First-principles data

Task: estimate the DFT-r2SCAN result for Ta4BC in P4/nbm.
Answer: near-Fermi-level density of states (DOS, window half-width ≈ 0.4 eV) 0.408 states/eV per atom and E − E(I422 ordering) -5.257 meV atom⁻¹

Q: What does PBE+D3(BJ) give for Nb2W2SSe7 in Pm (+2% biaxial strain in the (001) plane, other dimensions held)?
A: The near-Fermi-level density of states (DOS, window half-width ≈ 0.4 eV) is 0.447 states/eV per atom, the energy difference ΔE with respect to the unstrained lattice is 9.801 meV atom⁻¹ and the mean in-plane normal stress in the tension-positive convention is 3.925 GPa.

Q: What does DFT-PBE give for orthorhombic IrCo6 in No. 63?
A: The near-Fermi-level density of states (DOS, window half-width ≈ 0.4 eV) is 1.287 states/eV per atom, the spin polarization near EF is -40.81 % and the maximum site-projected spin moment is 1.768 μ_B.

Q: What does DFT (LDA) give for tetragonal Ca3BiVO7 in No. 107?
A: The near-Fermi-level density of states (DOS, window half-width ≈ 0.4 eV) is 0.251 states/eV per atom, the spin polarization near EF is 53.69 % and the maximum site-projected spin moment is 0.744 μ_B.

Task: estimate the DFT-PBEsol result for orthorhombic SnO2 (tin(IV) oxide) in No. 60 (in the unit cell of PbO2).
Answer: near-Fermi-level density of states (DOS, window half-width ≈ 0.4 eV) 0.434 states/eV per atom, arithmetic mean of the Voigt and Reuss shear moduli 64.11 GPa, E_VRH 153.2 GPa, Voigt-Reuss-Hill Poisson ratio ν_VRH 0.195, longitudinal sound speed in the polycrystalline material 5.276 km/s and vt (polycrystal) 3.249 km/s
Experiment gives unstrained SnO2 (P42/mnm) a Young's modulus of 230 GPa (typical, dense ceramic), a Poisson's ratio of 0.29 (single crystal, Voigt-Reuss-Hill average of ultrasonic elastic constants) and a longitudinal speed of sound of 7.05 km/s. Experiment gives unstrained SnO2 (cassiterite (rutile structure), P42/mnm) a shear modulus of 101.8 GPa (298 K, isotropic average). Experiment gives unstrained SnO2 (rutile, P42/mnm) a transverse speed of sound of 3.84 km/s.

Q: What does DFT-PBE give for monoclinic FeNiO2 in No. 10 (remark: doubtful: the average over energy may be far from the value at the Fermi level itself, and can even change the other way)?
A: The near-Fermi-level density of states (DOS, window half-width ≈ 0.4 eV) is 0.757 states/eV per atom.

Q: What does revTPSS give for monoclinic ZrNbRu2Si2 in No. 6 (at 2 GPa)?
A: The near-Fermi-level density of states (DOS, window half-width ≈ 0.4 eV) is 0.606 states/eV per atom.

Q: What does DFT-r2SCAN give for orthorhombic Ti3NiSi8 in No. 65 (in the unit cell of Co3NiSi8)?
A: The near-Fermi-level density of states (DOS, window half-width ≈ 0.4 eV) is 0.433 states/eV per atom.

Q: What does vdW-DF-cx give for monoclinic Mo6C5 in No. 12 (under uniaxial strain of +1% in the [100] direction)?
A: The near-Fermi-level density of states (DOS, window half-width ≈ 0.4 eV) is 0.583 states/eV per atom.

Q: What does DFT (LDA) give for cubic Fe3GaC in No. 221 (FM state)?
A: The near-Fermi-level density of states (DOS, window half-width ≈ 0.4 eV) is 0.955 states/eV per atom, the spin polarization near EF is -40.55 % and the maximum site-projected spin moment is 1.149 μ_B.

Q: What does WC give for tetragonal CrTaN2 in No. 123 (spins antiparallel between neighbouring (110) planes)?
A: The near-Fermi-level density of states (DOS, window half-width ≈ 0.4 eV) is 0.454 states/eV per atom and the maximum site-projected spin moment is 2.463 μ_B.

Task: estimate the vdW-DF-cx result for Ta5VC6 in P-3m1 (-1.5% uniaxial strain along [11-20]).
Answer: near-Fermi-level density of states (DOS, window half-width ≈ 0.4 eV) 0.359 states/eV per atom